Within DFT-r2SCAN, Cs<sub>3</sub>Bi<sub>2</sub>V<sub>3</sub>O<sub>12</sub> (C2/c, no. 15) is found to have a calculated bandgap of 3.44 eV.

Within r²SCAN+rVV10, Ti2W (P-3m1) is found to have a calculated bandgap of 0.00 eV.

Sc<sub>3</sub>Zn<sub>3</sub>O (Fd-3m, no. 227) was studied in DFT-r2SCAN, where its calculated bandgap equals 0.00 eV.

Re<sub>2</sub>SiO<sub>6</sub> (P-31m, no. 162) was studied in DFT-HSE06, where its calculated bandgap equals 1.05 eV.

Li<sub>2</sub>BiSbSe<sub>4</sub> (P2/m, no. 10) was studied in DFT-HSE06, where its calculated bandgap equals 1.25 eV.

Within DFT-HSE06, Na<sub>2</sub>Cd<sub>3</sub>SnO<sub>6</sub> (Fddd, no. 70) is found to have a calculated bandgap of 2.25 eV.

Within DFT-HSE06, CsSnBi (P3m1, no. 156) is found to have a calculated bandgap of 0.25 eV.

Within DFT-HSE06, rhombohedral KNbO3 (R3m) is found to have a calculated bandgap of 3.68 eV.

HfTe<sub>5</sub> (Cmcm, no. 63) was studied in DFT-HSE06, where its calculated bandgap equals 0.00 eV. When it is measured, the band gap is 0.02 eV (single crystal, Arrhenius fit of resistance).

Within DFT-r2SCAN, Nb<sub>3</sub>TcSi<sub>8</sub> (P4/mmm, no. 123) is found to have a calculated bandgap of 0.00 eV.

Ga<sub>2</sub>Te<sub>5</sub> (P4/nnc, no. 126) was studied in DFT-HSE06, where its calculated bandgap equals 0.97 eV. Experiment gives Ga2Te5 (I4/m) a smallest direct gap of 1.36 eV (film, optical absorption corrected for scattering).

Within DFT-HSE06, Cs<sub>3</sub>(P<sub>2</sub>O<sub>2</sub>F<sub>10</sub>)(PF<sub>6</sub>) (P-1, no. 2) is found to have a calculated bandgap of 6.63 eV.